Compound & Space group & Case & Functional & Remark & Result & experiment \\
\hline
Ta$_{2}$NbCN$_{2}$(010) surface & Amm2 & 13.8 Å thick & PET-MAD-S 1.6 (machine-learned potential) & - & γ$_{surf}$ 3.17 J/m² & - \\
Si$_{8}$GeC$_{3}$ & Pm & - & PET-MAD-S 1.6 (machine-learned potential) & - & enthalpy of formation 0.46 eV/atom & - \\
Rh2O3 & R-3c & (0001) surface, 4.6 Å film & DFT-PBEsol & - & work function 4.86 eV & - \\
MoCoNiCu(100) surface & I-4m2 & 5.4 Å thick & DFT-PBE & - & γ$_{surf}$ 2.43 J/m² & - \\
MoPt$_{2}$(001) surface & Immm & 4.1 Å thick & optB88-vdW & - & calculated energy gap 0.00 eV & - \\
Li2HOI & Pnma & (001) surface, 6.5 Å film & PW91 & - & calculated energy gap 3.95 eV & - \\
B-type yttrium oxide(100) surface & - & 11.3 Å thick & DFT-PBEsol & - & calculated minimum direct band gap 3.603 eV & bulk Y2O3 (bixbyite, Ia-3): band gap 5.5 eV \\
AuZn(10-10) surface & P6$_{3}$/mmc & 3.4 Å thick & RPBE & - & density of electronic states g(E) within roughly 0.2 eV on either side of the Fermi level 0.376 states/eV per atom & - \\
SnPb$_{2}$Se$_{2}$Te(100) surface & Immm & 8.7 Å thick & PET-OMat-S (machine-learned potential) & - & γ$_{surf}$ 0.19 J/m² & - \\
SnSiC2 & P3m1 & - & DFT-HSE06 & - & calculated widest band gap in the vicinity of the Fermi level 1.869 eV; calculated energy gap between occupied and unoccupied states 1.869 eV & - \\
Fe$_{3}$Ga & - & (111)-cut slab, roughly 8 angstroms thick & r²SCAN+rVV10 & - & density of electronic states g(E) within roughly 0.2 eV on either side of the Fermi level 0.684 states/eV per atom; DOS spin polarization near E$_{F}$ -55.69 %; largest local magnetic moment (spin contribution) 2.853 μB & - \\
Au$_{3}$AgIn & P3m1 & - & PET-OMat-S (machine-learned potential) & - & atomic volume 21.0 Å3/atom & - \\
fcc copper(001) surface & - & 10.7 Å thick & DFT-PBE & doubtful: it includes the strain energy of another functional's geometry & γ$_{surf}$ 1.65 J/m² & Cu (Fm-3m): mean surface energy 1.67 J/m² (near melting point) \\
Pb$_{3}$Sn$_{2}$S$_{5}$(010) surface & C2/m & 8.8 Å thick & DFT (LDA) & - & γ$_{surf}$ 0.42 J/m² & - \\
Hf3Co2RuB3 & Amm2 & - & SevenNet-0 (machine-learned potential) & - & VRH shear modulus G 66.09 GPa; polycrystalline Young's modulus (Hill) 179.5 GPa; highest zone-center phonon frequency of the computed cell 496.9 cm⁻¹; enthalpy of mixing ΔH$_{mix}$ from the P-62m end members HfRuB and HfCoB 14.53 meV atom⁻¹ & - \\
zirconium nitride & I4/mmm & Zr-site W (W$_\text{Zr}$), -0.75% (001) epitaxial strain, dopant fraction 1/16 & DFT (LDA) & doubtful & density of electronic states g(E) within roughly 0.4 eV on either side of the Fermi level 0.323 states/eV per atom & - \\